Simulation summary

According to MACE-MPA-0 (machine-learned potential), orthorhombic Cu3Mg2O5 (Imm2) (remark: without LO-TO splitting) has a top optical phonon of 534 cm-1.
At the PET-MAD-S 1.6 (machine-learned potential) level, monoclinic ordered Ta0.2Nb0.8N (Cm) (biaxially strained by +1.5% in the (001) plane) shows a volume of 11.2 Å³/atom.
At the GGA-PBEsol level, rhombohedral BiLi3S3 (R3c) (5 GPa) shows a change in volume of -13.55 %.
At the WC level, rhombohedral CNbTi (R3m) shows a density of states within about 0.2 eV of the Fermi level of 0.734 states/eV per atom and a mean Fermi velocity of 3.313 10⁵ m/s.
At the r2SCAN+rVV10 level, tetragonal O6PbSn2Sr (I-42m) shows an energy of formation of -2.11 eV/atom.
According to TPSS, HfTaO4 (P21/c) has a calculated band gap of 0.00 eV.
According to DFT-LDA, cubic strontium zirconium oxide (Pm-3m) (remark: doubtful) has a hole mass (harmonic mean over directions) of 1.216 m_e.
According to GGA-PBEsol, monoclinic Al4N3P (Cm) has a calculated smallest direct gap of 0.329 eV.
Measurements on Ti (P63/mmc) at ambient pressure find a volume of 17.66 Å³/atom (diffraction). At the MEAM (force field) level, α-titanium (P6_3/mmc) (8 GPa) shows a volume of 16.5 Å³/atom.
Experimentally, CuI (F-43m) has a volume of 29.08 Å³/atom (diffraction). According to GGA-PBE, marshite (cuprous iodide) has a volume of 28.5 Å³/atom.
At the EAM (force field) level, trigonal Al10TiW (P312) shows a lowest optical phonon at the zone centre (negative if imaginary) of 52.52 cm⁻¹.
At the GGA-PBE level, tetragonal ordered Ba0.5Ca0.5TiO3 (P4/mmm) (remark: doubtful) shows a hole mass (harmonic mean over directions) of 1.242 m_e.
According to GGA-PBE, Er2Ti2Ni15 (R-3m) has a volume of 12.8 Å³/atom.
At the GGA-PBE level, hexagonal BCaCo3V (P6/mmm) shows an energy of formation of -0.16 eV/atom.
At the GGA-PBE level, rhombohedral ordered Sn0.5Ge0.5S0.5Te0.5 (R3m) (remark: doubtful: it includes the strain energy of another functional's geometry) shows an energy of formation of -0.22 eV/atom.
At the GGA-PBEsol level, orthorhombic Fe7NiPt8 (Cmmm) (-3% (001) biaxial strain, out-of-plane dimension fixed) shows a net moment of 1.40 μB/atom.